[SCAN+rVV10] FeGeRuTi (space group F-43m): average volume per atom = 13 A^3/atom
[HSE06] RbK4CuAs2 (space group R-3m): compression modulus = 18 GPa
[LDA] BiHInRb (space group P3m1) (remark: without LO-TO splitting): ω_max(Γ) = 1407 cm-1
[rVV10] C6I2N4S2 (space group P21/c), at 6 GPa: average volume per atom = 14 A^3/atom
[r²SCAN] Al₃Ti₄ (space group P6/mmm): average volume per atom = 16 A^3/atom
[PBEsol] AlAsInSb (space group Pmc2₁), lattice parameters set to InAlPSb values: compression modulus = 70 GPa
[BLYP] SrPdCu4 (space group P-6m2) (remark: doubtful: it includes the strain energy of another functional's geometry): formation energy = -0.3 eV/atom
[PBEsol] AlGaN₂ (space group C2/m): average volume per atom = 12 A^3/atom
[vdW-DF2] cadmium telluride (space group P6₄22): isotropic shear modulus μ (Hill approximation) = 13.09 GPa, Young's modulus E in the Hill approximation = 34.49 GPa, elastic tensor component C11 = 46.96 GPa, elastic tensor component C12 = 19.59 GPa, elastic tensor component C13 = 24.85 GPa, elastic tensor component C33 = 52.84 GPa; vs experimental value: CdTe (F-43m): shear modulus = 14.2 GPa, Young's modulus = 35.9 GPa (ceramic, 298 K, hot pressed)
[SevenNet-0 (machine-learned potential)] CoGa₄IrSc₂ (space group Amm2), +2% (001) biaxial strain, out-of-plane dimension fixed: energy relative to the unstrained structure = 10.43 meV/atom, mean biaxial stress (tension positive) = 4.841 GPa
[CHGNet 0.3.0 (machine-learned potential)] Ti2MnF9 (space group P-3m1): softest optical mode frequency at q = 0 (negative if unstable) = 50.82 cm-1
[HSE06] Zr4PbC2Se (space group P-6m2), on the lattice of Zr4SnC2Se: density of electronic states g(E) within roughly 0.2 eV on either side of the Fermi level = 0.315 states/eV per atom
[MN12-SX] PbTe2 (space group Pa-3): calculated lowest direct bandgap = 1.266 eV
[EAM (force field)] Cu2Al9 (space group P21/c), +4.5% shear strain between [010] and [100]: energy relative to the unstrained structure = 1.711 meV/atom, shear component of the stress tensor = 0.711 GPa
[r²SCAN] Cu₂S₂SeSn (space group C2/m) (remark: doubtful: it relaxed to a cell whose proportions differ from the given one's by over 8%): density of electronic states g(E) within roughly 0.4 eV on either side of the Fermi level = 0.452 states/eV per atom
[PET-OMAD-S (machine-learned potential)] strontium peroxide (space group I4/mmm), under 6 GPa pressure: average volume per atom = 13 A^3/atom; vs experimental value: SrO2 (I4/mmm) at ambient pressure: volume = 13.76 Å³/atom (diffraction)
[PBEsol] Cl₆CrCs₂In (space group Fm-3m) (remark: not the ground state): maximum atom-resolved spin moment = 2.782 Bohr magnetons, ν_H = 0.298, polycrystalline P-wave velocity = 3.197 km/s, isotropic aggregate V_S = 1.715 km/s, Debye temperature from elastic constants = 185.7 K
[HSE06] FeN₂Ti₇ (space group Fm-3m) (remark: not the ground state; doubtful; without LO-TO splitting): ω_max(Γ) = 629 cm-1
[HISS] GeIrTi (space group P-6m2): calculated bandgap energy = 0.0 eV; vs experimental value: GeIrTi (Pnma): band gap = 0 eV (a metal, no gap)
[PBEsol] AlFeRu₂ (space group Fm-3m), +1.6% (110) biaxial strain (remark: not the ground state): volumetric mass density = 9.035 g/cm^3, average distance from each atom to its closest neighbor = 2.548 Å, shortest Al–X distance (X in the first shell) = 2.552 Å, d_max from Al to its first coordination shell = 2.592 Å, ε_⊥ (normal to the (110) plane) = -1.084 %
[HSE06] HfV3O6 (space group R-3), -0.8% biaxial strain in the (0001) plane: average volume per atom = 12 A^3/atom
[MGGAC] MgHg2ZnTe4 (space group P-4m2): direction-averaged hole mass m_h (harmonic mean) = 0.284 m_0
[r2SCAN+D3(BJ)] Nb₂S₃Se₃Ta (space group P3m1): formation energy = -1.1 eV/atom
[r²SCAN] LaSc₂Si₄ (space group Immm), -1% (001) biaxial strain: average volume per atom = 19 A^3/atom
[TM] GaMo₄Se₄Te₄ (space group F-43m), -0.75% (001) biaxial strain (remark: doubtful: the smearing may have much effect on the result): DOS spin polarization near E_F = -12.03 %, maximum atom-resolved spin moment = 0.190 Bohr magnetons
[HSE06+D3] S₄Se₂Sn₂Zr (space group C2/m), +3% (001) biaxial strain, out-of-plane dimension fixed: calculated lowest direct bandgap = 1.174 eV, energy relative to the unstrained structure = 18.74 meV/atom, mean biaxial stress (tension positive) = 3.862 GPa
[rev-vdW-DF2] Mo₂S₂Se₄Ti (space group P3m1), uniaxially strained by -1% along [1-100]: average volume per atom = 20 A^3/atom
[HSE06] AgSnSr (space group P-62m): calculated bandgap energy = 0.0 eV
[PBEsol] Rb2CdGeSe4 (space group C2): formation energy = -0.7 eV/atom
[r²SCAN] Cr₄Ta₃ (space group I4/mmm): average volume per atom = 14 A^3/atom
[PBEsol] AuGeSb (space group F-43m), +1% uniaxial strain along [110]: R(589 nm) = 66.14 %, index of refraction at 589 nm = 3.050, absorption index k at 589 nm = 4.431, index of refraction at 193 nm = 0.795, absorption index k at 193 nm = 2.259
[HSE06] HfO2 (space group Pca21), -0.75% uniaxial strain along [001]: lattice parameter a = 5.252 Å, unit-cell parameter b = 5.043 Å, unit-cell edge length c = 5.024 Å, volumetric mass density = 10.51 g/cm^3, average distance from each atom to its closest neighbor = 2.061 Å, shortest O–X distance (X in the first shell) = 2.034 Å; vs experimental value: unstrained HfO2 (tetragonal, P42/nmc): density = 10.01 g/cm³ (theoretical density)